DFT results

When PbTiO3 (R3c) is calculated with GGA-PBEsol, the median energy of the optical transitions is 5.503 eV.

When scheelite GdAsO4 is calculated with r2SCAN meta-GGA, the energy of formation is -2.57 eV/atom.

When PNi2GaO6 (R3, no. 146) is calculated with GGA-PBEsol, the volume is 8.9 Å³/atom.

In experiments on Fe (Fm-3m), the volume is 11.58 Å³/atom (diffraction). We ran MS2 on fcc Fe and found that its volume is 11.9 Å³/atom.

We ran r2SCAN meta-GGA on SrPdIn3Ga (Cm) (-1% uniaxial strain along [010]) and found that its volume is 23.4 Å³/atom.

When MnFeSi2 (P4/mmm) is calculated with WC (remark: doubtful: it includes the strain energy of another functional's geometry), the energy of formation is -0.49 eV/atom.

When GdI3O9 (P21/c, no. 14) is calculated with HSE06 hybrid DFT, the calculated band gap is 5.25 eV.

We ran DFT-LDA on ZrSnSe4 (P2/m, no. 10) (remark: doubtful: it includes the strain energy of another functional's geometry) and found that its energy of formation is -0.77 eV/atom.

When HfSiO4 (I41/amd, no. 141) ((001) biaxial strain, ε = +0.5%) is calculated with HSE06 hybrid DFT, the strain normal to the (001) plane is -0.300 %.

We ran HSE06 hybrid DFT on SrMgAg5 (I-4m2, no. 119) ((001) biaxial strain, ε = +1%) and found that its volume is 21.6 Å³/atom.

When Nb2AuC (P63/mmc) (+2% biaxial strain in the (11-20) plane) is calculated with GGA-PBEsol, the density of states within about 0.2 eV of the Fermi level is 0.516 states/eV per atom, the energy relative to the unstrained cell is 11.93 meV/atom and the mean in-plane stress, positive in tension is 6.691 GPa.

We ran MACE-MPA-0 (machine-learned potential) on Pb4Sn4SeTe7 (R3m, no. 160) and found that its elastic constant C44 is 31.37 GPa, its Poisson's ratio (Hill average) is 0.274, its longitudinal speed of sound in a polycrystal is 3.033 km/s, its transverse speed of sound in a polycrystal is 1.691 km/s and its elastic Debye temperature is 174.1 K.

When HRhS2 (Pmn21) (+1.6% biaxial strain in the (010) plane, other dimensions held) is calculated with HSE06+D3, the mean distance to the nearest neighbour is 1.853 Å, the shortest distance from Rh to its first shell of neighbours is 2.364 Å and the longest distance from Rh to its first shell of neighbours is 2.407 Å.

We ran LDA+SOC on LiMgCoPb (F-43m, no. 216) (same cell size and shape as LiMgPtPb) and found that its density of states within about 0.2 eV of the Fermi level is 0.824 states/eV per atom, its largest spin moment on one atom is 0.347 μB and its largest orbital moment on one atom, in size is 0.059 μB.

We ran HSE06 hybrid DFT on Lu2Zr2S7 (Fd-3m, no. 227) and found that its calculated smallest direct gap is 1.350 eV.

We ran HSE06 hybrid DFT on Au2CdSiSe2Te2 (Fmm2) and found that its calculated smallest direct gap is 0.325 eV.